Crystal	Space group	System	Method	Remark	Result	experimental value
RbNaH2O2	Pm	neutral sodium-on-rubidium antisite, 48-atom supercell	PBE	-	average nearest-neighbor outward relaxation at the defect site -0.188 Å; largest host-atom relaxation distance 1.070 Å	-
NbW3(010) slab	Cmmm	film 4.5 angstroms in thickness	PBEsol	-	calculated band gap 0.00 eV	-
Sc2PCl3	P4/mmm	substitutional sulfur on the phosphorus site, 1/4 substitution	PBE	-	N(E) within ~0.4 eV of E_F 0.229 states/eV per atom	-
α-Rh2O3(0001) slab	-	film 9.3 angstroms in thickness	r2SCAN+D3(BJ)	-	surface formation energy 1.86 J/m^2	-
2H beta-GaSe	-	-	LDA	-	V/N 23.6 A^3/atom	volume = 24.13 Å³/atom (diffraction)
orthorhombic tridymite (SiO2)	C2221	-	PBE+D3(BJ)	doubtful: it includes the strain energy of another functional's geometry	formation energy per atom -2.81 eV atom⁻¹	SiO2 (phase not stated): formation enthalpy = -910.9 kJ/mol (298 K)
GaAlNAs	P3m1	(11-20) surface, 5.3 Å film	PBE	-	calculated E_g (direct) 1.134 eV	-
WSn2	P6222	(0001) surface, 7.5 Å film	PET-OMAD-S (machine-learned potential)	-	surface formation energy 0.93 J/m^2	-